DFT results

| compound | symmetry | system | theory | remark | calculated band gap [eV] | experimental value |
|---|---|---|---|---|---|---|
| Ca2NiO4 | No. 139 | spins ferromagnetic | HSE06 | - | 0.0 | - |
| Mg3Zn3S2Se4 | No. 8 | - | HSEsol | - | 2.9 | - |
| BaSrCoVO6 | No. 216 | - | TM | - | 0.6 | - |
| Ba3ZnAs2O | No. 123 | at 2 GPa | PBEsol | - | 0.2 | - |
| CdAl2O4 | P21/m | +2% biaxial strain in the (001) plane | DD-r2SCANH | - | 5.4 | - |
| WTa4C5 | No. 160 | - | PBEsol | - | 0.0 | - |
| SnGeO4 | No. 119 | - | mBJ | - | 3.3 | - |
| H4GeNBr3 | No. 146 | - | HSE06+D3 | doubtful: two programs disagree under rev-vdW-DF2 | 2.8 | - |
| strontium trisulfide (SrS3) | No. 41 | -2.4% biaxial strain in the (001) plane | HSE06 | - | 2.3 | - |
| strontium aluminate (SrAl2O4) | No. 40 | - | SCAN | - | 4.4 | SrAl2O4 (P21): band gap 6.5 eV |
| Ba2NiAl | No. 160 | on the lattice of Ba2IrAl | SOGGA | - | 0.0 | - |
| HfTi2Fe3Co3Ga3 | No. 44 | - | PBEsol | - | 0.0 | - |
| MnFe3Co2Pt4 | No. 25 | - | HSE03 | - | 0.0 | - |
| TaPt2Al5 | I4/mmm | - | HISS | - | 0.0 | - |
| SrGaAlSe4 | No. 125 | - | r2SCANh | - | 2.8 | - |
| In6AlPSb6 | No. 44 | - | HSE06 | - | 0.3 | - |
| Ni5GaP | No. 123 | - | SCAN+rVV10 | - | 0.0 | - |
| KTaO2 | No. 194 | - | HSE06 | - | 2.2 | - |
| titanium monosilicide (TiSi) | No. 65 | +1.5% uniaxial strain along [001], other dimensions held | HSE06 | - | 0.0 | unstrained TiSi (Pnma): band gap 0 eV (metallic, no gap) |
| B5PAs3Sb | No. 160 | - | GFN1-xTB (tight binding) | - | 1.0 | - |
| In4GaB2P7 | No. 44 | +2% biaxial strain in the (010) plane | HSE06 | - | 1.1 | - |
| Ca3Sc2O7 | I4/mmm | - | LAK | - | 0.0 | - |
| Ca4MgCdP2As2 | No. 8 | -0.5% biaxial strain in the (001) plane | r²SCAN | - | 1.7 | - |
| La2Sc4As2S | No. 8 | - | HSE12s | - | 0.0 | - |